Computed values

When monoclinic As3Se4 in C2/m is calculated with r2SCAN+D4, the D_calc is 5.51 g/cm^3, the E_hull (compound itself excluded from the hull) is 131 meV atom⁻¹ and the total DOS at the Fermi energy is 0.23 per eV per atom. We ran the study of a defect (r2SCAN, against HSE06's band edges) on the H interstitial (H(i)) in trigonal NaIrS2 in P-3m1 and found that its E_f(defect) at E_F = (E_V + E_C)/2 for the most favorable chemical potentials is 2.05 eV and its formation energy of interstitial H⁺ with the Fermi level at the valence band maximum (H2 gas reference) is 0.94 eV. We ran DFT-r2SCAN on Ag2Sb2O7 in Fd-3m and found that its heat of formation is -1.02 eV atom⁻¹. When orthorhombic Rb3InSb2 in Ibam is calculated with r2SCAN+rVV10, the K_0 is 14 GPa. We ran G₀W₀@r2SCAN on monoclinic Na10TaGaP6 in Cm and found that its lowest direct QP gap from one-shot GW starting from r2SCAN is 2.37 eV and its smallest vertical gap minus band gap by single-shot GW on r2SCAN orbitals is 0.10 eV. We ran DFT-r2SCAN on the (01-15) rhombohedral KZr2N2Se2 surface in R-3m and found that its surface energy σ is 0.57 J/m2. In the lab, Tl2S (R3) shows a volume of 28.71 Å³/atom (diffraction). We ran r2SCAN+rVV10 on hexagonal thallium(I) sulfide (Tl2S) in P6_3/mmc and found that its average volume per atom is 30.1 A^3/atom. When orthorhombic gallium monoxide (GaO) in Pnnm is calculated with DFT-HSE06, the calculated electronic band gap is 3.03 eV. We ran DFT-r2SCAN on hexagonal KTa6Si6N15 in P-62m and found that its Wulff-averaged surface energy is 0.85 J/m2, its percentage of total facet area from the dominant form in the equilibrium morphology is 74 %, its flatness of the Wulff polyhedron is 5.25, its elongation of the equilibrium crystal habit is 1 and its formation energy of a 5 nm nanoparticle is -1.131 eV atom⁻¹. We ran DFT-r2SCAN on monoclinic La9O9(O3)(O2)4 in C2/m and found that its net spin moment is 0.00 μB per atom. We ran DFT-r2SCAN on monoclinic NaAcN2H2 in C2/m and found that its D_calc is 5.73 g/cm^3 and its atomization energy per atom is 3.89 eV atom⁻¹. When Ge2BrF3 in P212121 is calculated with DFT-HSE06, the calculated electronic band gap is 4.47 eV. When HfTi4C4N in R-3m is calculated with DFT-r2SCAN, the average volume per atom is 10.5 A^3/atom. We ran r2SCAN+rVV10 on Ca12Bi8Sc11NbS16 in P-3m1 (remark: the magnetic order is undecided) and found that its site magnetic moment (max.) is 1.53 μ_B, its magnetization is 0.02 T and its Fermi-level spin polarization magnitude is 8 %. We ran DFT-HSE06 on orthorhombic BaBeGeO4 in Pna2_1 and found that its calculated minimum direct band gap is 5.66 eV. We ran DFT-r2SCAN on the (001) tetragonal TiGa2Al2 surface in I4/mmm (slab: large) and found that its ΔE_F* (r2SCAN) is -0.72 eV.